DFT results

LiFeF4 [P-421m] was studied in r2SCAN+U, where its largest atomic moment equals 4.02 μB, its magnetisation equals 0.00 T and its lead of parallel spins over the best other order equals -53 meV per magnetic atom.
When EuTiO3 (I4/mcm) is measured, the saturation moment per atom is 1.346 μB (perovskite, slightly tetragonal at low temperature, powder, SQUID magnetometry). Within PBE, EuTiO3 [I4/mcm] is found to have a largest atomic moment of 6.53 μB, a magnetisation of 0.00 T, a size of the spin polarisation at Fermi level of 0.0 % and a lead of parallel spins over the best other order of -8 meV per magnetic atom.
Within r2SCAN+U, Sr3Ni2O6 [R-3c] (remark: the magnetic order is undecided) is found to have a largest atomic moment of 1.69 μB, a magnetisation of 0.00 T and a lead of parallel spins over the best other order of 0.0 meV per magnetic atom.
Within PBE, LaVN2 [P4/mmm] is found to have a largest atomic moment of 0.51 μB, a magnetisation of 0.00 T, a size of the spin polarisation at Fermi level of 0.0 % and a lead of parallel spins over the best other order of -12.9 meV per magnetic atom.
Within r2SCAN, NaHgF4 [I-4m2] is found to have a largest atomic moment of 0.31 μB, a magnetisation of 0.00 T and a lead of parallel spins over the best other order of -17 meV per magnetic atom.
Within r2SCAN+U, K2MnWO5 [P4mm] is found to have a largest atomic moment of 4.04 μB, a magnetisation of 0.00 T and a lead of parallel spins over the best other order of -18 meV per magnetic atom.
Li3Mn2BeP3 [Imm2] was studied in r2SCAN+rVV10, where its largest atomic moment equals 3.71 μB, its magnetisation equals 0.00 T and its lead of parallel spins over the best other order equals -564.8 meV per magnetic atom.
Within r2SCAN, ZrNiCu2Be2 [Cmmm] is found to have a largest atomic moment of 0.15 μB, a magnetisation of 0.07 T, a size of the spin polarisation at Fermi level of 7 % and a lead of parallel spins over the best other order of 5 meV per magnetic atom.